{"compound": "ZrMo2O8", "space_group": "P-3m1, No. 164", "method": "r2SCAN+rVV10", "remark": "doubtful: it includes the strain energy of another functional's geometry", "E_f [eV/atom]": -2.6}
{"compound": "CoTa2O6(001) slab", "space_group": "P42/mnm, No. 136", "system": "d_slab = 9.0 Å", "method": "r²SCAN", "ionization potential [eV]": 6.0}
{"compound": "BaHgO2", "space_group": "R-3m", "system": "(11-20) surface, 6.3 Å film", "method": "HSE06@PBE", "electron affinity (EA) [eV]": 1.7}
{"compound": "Ca2Mg4AsN3", "space_group": "Cm, No. 8", "system": "neutral point defect Li_i, 50 atoms per supercell", "method": "GGA-PBE", "maximum change in position of a host atom [Å]": 0.412}
{"compound": "Nb2VSnO8", "space_group": "Imm2", "method": "LAK", "remark": "doubtful: it includes the strain energy of another functional's geometry", "E_f [eV/atom]": -2.6}
{"compound": "CdMnTe2", "space_group": "Cm", "system": "Br substituting for Te (next to 1 Cd and 3 Mn), 1 in 16", "method": "MACE-MPA-0+D3(BJ) (machine-learned potential)", "ΔE_sub [eV]": -0.3}
{"compound": "Pb3STe2(10-10) slab", "space_group": "P-3m1, No. 164", "system": "d_slab = 3.9 Å", "method": "GGA-PBEsol", "remark": "doubtful: it includes the strain energy of another functional's geometry", "surface energy per unit area [J m-2]": 0.5}
{"compound": "LiMgN", "space_group": "Pnma", "method": "GGA-PBEsol", "cell parameter a [Å]": 7.151, "b lattice parameter [Å]": 3.480, "cell length c [Å]": 4.989, "measured": "a = 7.159, b = 3.507, c = 5.014 Å (powder, on the paper's own axes)"}
{"compound": "ordered W0.5Mo0.5Se0.5Te1.5", "space_group": "P3m1, No. 156", "system": "point defect Br_Se, 1/4 substitution", "method": "rev-vdW-DF2", "ΔE_sub [eV]": 0.8}
{"compound": "Mg4Ta2Se9", "space_group": "P-3c1, No. 165", "system": "neutral point defect V_Mg (site 1 of 2), 30-atom cell, μi = μi(pure element)", "method": "WC", "remark": "doubtful: it includes the strain energy of another functional's geometry", "formation enthalpy [eV]": 3.6}
{"compound": "YNi5", "space_group": "P6/mmm", "system": "neutral Y-on-Ni antisite (6-fold site), 36-atom cell, Ni-rich", "method": "r²SCAN", "remark": "doubtful: it includes the strain energy of another functional's geometry", "formation enthalpy [eV]": 3.0}
{"compound": "GeSi2", "space_group": "P3m1, No. 156", "system": "neutral point defect V_Ge (next to 4 Si), 36-atom supercell, Ge-rich conditions", "method": "GGA-PBEsol", "remark": "doubtful: it includes the strain energy of another functional's geometry", "formation enthalpy [eV]": 1.7}